Computed values

With PBE+U, we obtain for Sm₂Mn₃Sb₄S₁₂ (C2/m) a ΔHf of -0.90 eV per atom.

With B3LYP, we obtain for CsYTe₃O₈ (R-3) a unit-cell parameter a of 7.455 Å and a unit cell dimension c of 29.798 Å. Experiment gives it a = 7.377, c = 28.933 Å (298 K, diffraction).

Calculations on rhombohedral samarium metal with r2SCAN0 yield a unit-cell parameter a of 3.729 Å and a unit cell dimension c of 26.845 Å. Measurements on Sm (R-3m) find a = 3.629, c = 26.207 Å (rhombohedral, ABABCBCAC stacking, 298 K, hexagonal axes).

With revPBE+D3, we obtain for rutile-type manganese difluoride (remark: D3 may have made this false) a C33 of 147 GPa, a C44 of 25.8 GPa and a C66 of 65.8 GPa. In the lab, it shows a C33 of 162.8 GPa (rutile, single crystal, ultrasonic light diffraction), a C44 of 31.85 GPa (rutile, single crystal, 300 K, ultrasonic velocity) and a C66 of 74.42 GPa (single crystal, 200 K, ultrasonic velocity).